Calculated properties

Calculations on BaHgO2 (space group R-3m) with MACE-MPA-0 (machine-learned potential) yield an atomic volume of 25 A^3/atom. In experiments on BaHgO2 (P6322), the volume is 20.59 Å³/atom (diffraction).
With HSE06, we obtain for carbon (C) (space group Fd-3m) a computed energy band gap of 5.3 eV. In the lab, it shows a band gap of 5.4 eV (diamond, 0 K).
Calculations on ScGaAs<sub>2</sub> (scandium gallium arsenide) (space group R-3m) with PET-MAD-S 1.6 (machine-learned potential) yield a wavenumber of the lowest-lying optical phonon at the Brillouin zone centre (negative if imaginary) of 116.5 cm^-1.
Calculations on ordered In<sub>0.25</sub>Ga<sub>0.5</sub>Al<sub>0.25</sub>Sb (space group Cm) (under 3 GPa pressure) with PBEsol yield an atomic volume of 28 A^3/atom.
With GW (G0W0@LDA), we obtain for GeZrO<sub>4</sub> (space group Cmmm) (uniaxial [010] strain of +2%) a computed energy band gap of 3.1 eV.
With vdW-DF-C09, we obtain for Cs<sub>2</sub>FBr (space group P4/mbm) an orientationally averaged effective hole mass (harmonic average) of 0.969 m_e, an isotropic shear modulus μ (Hill approximation) of 10.17 GPa, an E<sub>VRH</sub> of 26.36 GPa, an elastic stiffness c11 of 33.42 GPa and an elastic stiffness c12 of 14.65 GPa.
Calculations on Ge<sub>2</sub>BiSbTeSe<sub>4</sub> (space group Cm) ((100) in-plane biaxial strain of -1.2%) with PBEsol yield an atomic volume of 27 A^3/atom.
With PBE, we obtain for the Fe-Co-Ni compound Fe<sub>3</sub>Co<sub>2</sub>Ni (space group P4/mmm) ((100) in-plane biaxial strain of -0.5%) a net magnetic moment μ of 2.1 μ_B/atom.
Calculations on ordered Zr<sub>0.5</sub>Ti<sub>0.5</sub>O<sub>2</sub> (space group Cmmm) with HSE06 yield a computed energy band gap of 3.6 eV. In experiments on Zr0.5Ti0.5O2 (alloy, Pbcn), the band gap is 3.65 eV (diffuse reflectance at room temperature).
With rev-vdW-DF2, we obtain for hexagonal NbWTe₄ (space group P6̄m2) a cell parameter a of 3.601 angstrom, a c-axis length of 13.89 angstrom, a mass density of 8.380 g cm⁻³, a mean nearest-neighbour distance of 2.770 angstrom, a shortest Nb–neighbor distance in the first coordination shell of 2.793 angstrom and a distance from Nb to its farthest first-shell neighbor of 2.793 angstrom.
With r²SCAN, we obtain for LaPd<sub>2</sub>Ge<sub>2</sub> (lanthanum palladium germanide) (space group I4/mmm) an atomic volume of 19 A^3/atom.
With MACE-MPA-0 (machine-learned potential), we obtain for Fe5Pt3Ni4 (space group Pm) an isotropic shear modulus μ (Hill approximation) of 80.40 GPa, an E<sub>VRH</sub> of 211.4 GPa, a Poisson's ratio (Hill) of 0.315, an isotropic aggregate V<sub>P</sub> of 5.000 km/s, a polycrystalline transverse sound velocity of 2.599 km/s and a Debye temperature from elastic constants of 370.4 K.